First-principles data

Crystal	Symmetry	Case	Functional	Remark	Result	measured
lead selenide (PbSe)	-	free-standing 2D crystal, under an in-plane biaxial strain of +1.2%	LAK	-	electron affinity 2.76 eV	-
TaCo6Ge6	P6/mmm	+2% uniaxial strain along [1-100]	PBE	-	volume 13.2 Å³/atom	-
zinc oxide (ZnO)	-	-0.75% (0001) biaxial strain	HSE06@PBE	-	computed smallest direct gap 2.448 eV	unstrained ZnO (P63mc): band gap = 3.24 eV (powder, diffuse reflectance)
orthorhombic In4P2AsSb	Amm2, orthorhombic	-	PBEsol+D3(BJ)	-	formation energy -0.08 eV/atom	-
monoclinic MnZnS2	Cm, monoclinic	+1.5% (010) biaxial strain	RPBE	-	largest spin moment on one atom 3.986 μB	-
CaBe2Ge2-type SrPt2As2	-	+3% (001) biaxial strain	LDA	-	density of states within about 0.2 eV of the Fermi level 0.577 states/eV per atom	-
trigonal ordered Sc0.5In0.5N	P3m1, trigonal	-	PET-MAD-S 1.6 (machine-learned potential)	-	formation energy -1.02 eV/atom	-
hexagonal NbWTe4	P-6m2, hexagonal	+3.6% [1-100] uniaxial strain, lateral dimensions fixed	rev-vdW-DF2	-	density of states within about 0.2 eV of the Fermi level 0.562 states/eV per atom; energy relative to the unstrained cell 10.75 meV/atom; uniaxial stress, positive in tension 3.777 GPa	-
BN	P-6m2	-	rSCAN	-	computed band gap 4.85 eV	optical gap = 6.04 eV (deep-UV cryogenic micro-photoluminescence of the exciton)
hexagonal TiNbAlC	P-6m2, hexagonal	-	PBEsol	-	volume 13.9 Å³/atom	-
trigonal GeZnO2	P3m1, trigonal	-	optB86b-vdW	doubtful: it includes the strain energy of another functional's geometry	formation energy -1.20 eV/atom	-
magnesium oxide (MgO)	-	ε_[111] = -3%, uniaxial	PET-MAD-S 1.6 (machine-learned potential)	-	energy relative to the unstrained cell 9.251 meV/atom; uniaxial stress, positive in tension -10.70 GPa	-